Computed values

Q: What does DFT (r2SCAN) give for Zr2NiIn8 (P4/mmm, No. 123)?
A: The bulk modulus is 85 GPa.

Task: estimate the hybrid DFT (HSE06) result for Li3NbO4 (P-3m1, No. 164).
Answer: calculated energy gap 6.70 eV

Q: What does hybrid DFT (HSE06) give for CeMgF6 (R-3, No. 148)?
A: The calculated energy gap is 5.25 eV.

Q: What does DFT (PBE) give for TiTaOs2 (Fm-3m)?
A: The ΔHf is -0.48 eV atom⁻¹.

Task: estimate the DFT (r2SCAN) result for NiFeN (P4/mmm, No. 123).
Answer: net magnetization 0.96 μB/atom

As measured, V3O5 (C2/c) has a volume of 10.17 Å³/atom (diffraction).
Q: What does r2SCAN+U give for V3O5 (Cmc2_1, No. 36)?
A: The average volume per atom is 11.2 Å³/atom.

Q: What does DFT (r2SCAN) give for ScIr2In (Fm-3m, No. 225)?
A: The net magnetization is 0.00 μB/atom.

Q: What does DFT (r2SCAN) give for MgAuF7 (Imma)?
A: The calculated energy gap is 2.01 eV.

Task: estimate the DFT (r2SCAN) result for GdCoC (P4_2/mmc, No. 131).
Answer: maximum magnetic moment on an individual atom 6.95 μ_B, net magnetization 0.00 T, absolute DOS spin polarization at EF 0.0 % and energetic preference for ferromagnetism over the lowest-lying alternative ordering -45 meV per magnetic atom

Q: What does DFT (r2SCAN) give for Zn3HfTaN5 (P2_1, No. 4)?
A: The mass per unit volume is 8.07 g/cm3, the energy above the lowest-energy combination of other phases is 19 meV atom⁻¹ and the cohesive energy (E_coh) is 5.13 eV atom⁻¹.

Task: estimate the r2SCAN+rVV10 result for SrZnO2 (Pnma).
Answer: bulk modulus 106 GPa

Q: What does r2SCAN+rVV10 give for FrCuNpTe3 (Cmmm, No. 65)?
A: The maximum magnetic moment on an individual atom is 3.28 μ_B, the net magnetization is 0.00 T and the energetic preference for ferromagnetism over the lowest-lying alternative ordering is -1 meV per magnetic atom.

Q: What does DFT (r2SCAN) give for CaHgPdF6 (R-3, No. 148)?
A: The net magnetization is 0.00 μB/atom.

Task: estimate the r2SCAN+U result for RbKMnF6 (F-43m, No. 216).
Answer: mass per unit volume 3.39 g/cm3 and energy above the lowest-energy combination of other phases 7 meV atom⁻¹

Task: estimate the DFT (r2SCAN) result for KInSe2 (R-3m, No. 166).
Answer: net magnetization 0.00 μB/atom

When Rb2CoI4 (Sr2GeS4 type, P21/m) is measured, the density is 4.02 g/cm³ (single crystal, measured density).
Q: What does r2SCAN+U give for Rb2CoI4 (Fd-3m, No. 227)?
A: The mass per unit volume is 3.72 g/cm3 and the energy above the lowest-energy combination of other phases is 78 meV atom⁻¹.

Experimentally, K2GeF6 (P-3m1) has a volume of 14.13 Å³/atom (diffraction).
Q: What does HSEsol give for hexagonal K2GeF6 (P6_3mc, No. 186)?
A: The average volume per atom is 14.5 Å³/atom.

Q: What does DFT (PBE) give for BaSr2ScSe4Cl (I4/mcm, No. 140)?
A: The calculated energy gap is 2.21 eV.

Task: estimate the r2SCANh result for ThTeO4 (P2/c).
Answer: net magnetization 0.00 μB/atom

Task: estimate the rev-vdW-DF2 result for LiPO2F2 (C2/m, No. 12).
Answer: average volume per atom 14.8 Å³/atom

Q: What does r2SCAN with spin-orbit coupling give for TlI7 (Pbam, No. 55)?
A: The r²SCAN spin-splitting energy ΔE at the VBM is 0.000 meV, the r2SCAN Rashba coefficient αR at the valence band maximum is 0.00 eV Å, the CB-edge spin splitting Δc from r2SCAN is 0.000 meV, the r²SCAN conduction-band-edge Rashba constant is 0.00 eV Å and the r2SCAN VBM valley splitting is 0.000 meV.

Task: estimate the r2SCAN+D4 result for PNH3Cl3 (P2_1/m, No. 11).
Answer: mass per unit volume 2.02 g/cm3 and energy above the lowest-energy combination of other phases 97 meV atom⁻¹

Q: What does hybrid DFT (HSE06) give for Ta3I4Cl3 (Pa-3, No. 205)?
A: The calculated energy gap is 1.72 eV.

Q: What does DFT (PBE) give for Y3Ga4 (Cmcm, No. 63)?
A: The average volume per atom is 22.5 Å³/atom.